{"formula": "Fe1 In2", "sg": "Fmmm", "case": "on the lattice of FeSn2", "xc": "PBE", "mean distance to the nearest neighbour [Å]": 2.730, "mean distance from the In site to its 15 nearest neighbours [Å]": 3.207}
{"formula": "C1 W1 Zr1", "sg": "Ima2", "xc": "PBEsol", "lattice constant a [Å]": 5.151, "lattice constant b [Å]": 5.532, "lattice constant c [Å]": 5.499, "density [g/cm³]": 12.17, "mean distance to the nearest neighbour [Å]": 2.392}
{"formula": "NiAs-type MoN", "sg": "P6₃/mmc", "case": "+2% biaxial strain in the (0001) plane", "xc": "PET-OMAD-S (machine-learned potential)", "volume [Å³/atom]": 10.0, "experiment": "unstrained MoN (P63mc): volume = 10.01 Å³/atom (diffraction)"}
{"formula": "MgInAlO4", "sg": "R3m", "case": "+2% uniaxial strain along [1-100], other dimensions held", "xc": "PBE", "theoretical smallest direct gap [eV]": 2.744}
{"formula": "C1 Co2 S1", "sg": "Pmn2₁", "case": "-1% biaxial strain in the (010) plane", "xc": "PBE", "lattice constant a [Å]": 2.735, "lattice constant b [Å]": 6.231, "density [g/cm³]": 6.111, "mean distance to the nearest neighbour [Å]": 1.963, "shortest distance from C to its first shell of neighbours [Å]": 1.826, "longest distance from C to its first shell of neighbours [Å]": 1.963}
{"formula": "Pt3 S1 Se7 Ti1", "sg": "Pm", "case": "at 3 GPa", "xc": "PBE+D3(BJ)", "remark": "doubtful", "density of states within about 0.4 eV of the Fermi level [states/eV per atom]": 0.265}
{"formula": "rock-salt PbSe", "sg": "Fm3̄m", "xc": "LDA", "formation energy [eV/atom]": -0.52, "experiment": "formation enthalpy = -99.5 kJ/mol (298.15 K, recalculated from 473-573 K data, electrochemical cell)"}
{"formula": "Re1 Te4 W1", "sg": "P6̄m2", "xc": "r²SCAN", "density of states within about 0.2 eV of the Fermi level [states/eV per atom]": 0.300, "spin polarisation near the Fermi level [%]": 78.77, "largest spin moment on one atom [μB]": 0.997}